Computed values

Within DFT (PBEsol), tetragonal lithium indium oxide in I-42d, no. 122 is found to have an energy of formation of -1.7 eV/atom.

Within DFT (LDA), tetragonal Ga6As5Sb in P-4m2, no. 115 is found to have an energy of formation of -0.3 eV/atom.

cubic Hf3N4 in I-43d was studied in DFT (LDA), where its volume equals 10 Å³/atom. Experimentally, it has a volume of 10.75 Å³/atom (diffraction).

Within OFR2, InAl3Sb4 in Cm is found to have a calculated smallest direct gap of 1.109 eV.

Within DFT (r2SCAN), RbInSe in Cmcm (remark: without LO-TO splitting) is found to have a top optical phonon of 183 cm-1.

Within DFT (r2SCAN), trigonal Sn3Ge2Si3 in P3m1, no. 156 (2 GPa) is found to have a change in volume of -3.055 %.

Within MACE-MPA-0 (machine-learned potential), orthorhombic KRbAg2O4 in Amm2, no. 38 is found to have an energy of formation of -0.8 eV/atom.

Within PET-MAD-S 1.6 (machine-learned potential), monoclinic lithium orthotantalate in C2/m, no. 12 is found to have a volume of 9 Å³/atom. When Li3TaO4 (C2/c) is measured, the volume is 9.39 Å³/atom (diffraction).

rhombohedral In2Al2P3Sb in R3m, no. 160 ((11-20) in-plane biaxial strain of +1%) was studied in DFT (r2SCAN), where its lowest optical phonon at the zone centre (negative if imaginary) equals 45.69 cm⁻¹.

cubic Ba2ZrTiO6 in Fm-3m, no. 225 was studied in DFT (PBEsol), where its volume equals 13 Å³/atom.

Within rev-vdW-DF2, tetragonal TaTi2Ru in P4/mmm, no. 123 is found to have a density of states within about 0.2 eV of the Fermi level of 0.914 states/eV per atom and a mean Fermi velocity of 3.966 10⁵ m/s.

Within r2SCAN+D4, InGaAl2N4 in Amm2 is found to have a calculated band gap of 2.1 eV.

Within DFT (r2SCAN), Si2GeSn in R3m (at 2 GPa) is found to have a volume of 23 Å³/atom.

HfZr2Cu in P4/mmm was studied in HISS, where its density of states within about 0.2 eV of the Fermi level equals 0.524 states/eV per atom and its mean Fermi velocity equals 3.118 10⁵ m/s.

Within r2SCAN+D3(BJ), gamma-indium monoselenide in R3m, no. 160 is found to have a volume of 30 Å³/atom.

tetragonal Ti2Pt2GeSi in P-4m2, no. 115 was studied in DFT (PBEsol), where its elastic constant C13 equals 143.8 GPa, its elastic constant C33 equals 235.4 GPa, its elastic constant C44 equals 91.02 GPa, its Poisson's ratio (Hill average) equals 0.325, its longitudinal speed of sound in a polycrystal equals 5.270 km/s and its transverse speed of sound in a polycrystal equals 2.685 km/s.

cubic BaSrSn in F-43m, no. 216 was studied in PET-MAD-S 1.6+D3(BJ) (machine-learned potential), where its longitudinal speed of sound in a polycrystal equals 3.065 km/s, its transverse speed of sound in a polycrystal equals 1.764 km/s and its elastic Debye temperature equals 163.2 K.

Within DFT (r2SCAN), CsY2TlSe4 in P-6m2 (+0.5% uniaxial strain along [0001]) is found to have an energy relative to the unstrained cell of 0.151 meV/atom and a uniaxial stress, positive in tension of 0.315 GPa.

rhombohedral LaZnPO in R-3m, no. 166 (uniaxial strain ε = -1.5% along [11-20]) was studied in MACE-MPA-0 (machine-learned potential) (remark: without LO-TO splitting), where its top optical phonon equals 392 cm-1.

MnPd2Ga in Fm-3m was studied in r2SCAN+rVV10, where its volume equals 14 Å³/atom.

tetragonal Ru2Co2PtNi in P4/mmm, no. 123 was studied in DFT (PBEsol) (remark: without LO-TO splitting), where its top optical phonon equals 235 cm-1.

Within DFT (PBEsol), monoclinic IrPdIn in C2/m, no. 12 is found to have a lowest optical phonon at the zone centre (negative if imaginary) of 58.71 cm⁻¹, an electron-phonon coupling constant λ of 0.361 and an electrons' mean free path at 300 K of 4.768 nm.

tetragonal ZnGaN2 in P-4m2, no. 115 was studied in hybrid DFT (HSE06), where its calculated band gap equals 0.0 eV.

Ti5Te in Cmmm (at 12 GPa) was studied in SG4, where its volume equals 16 Å³/atom.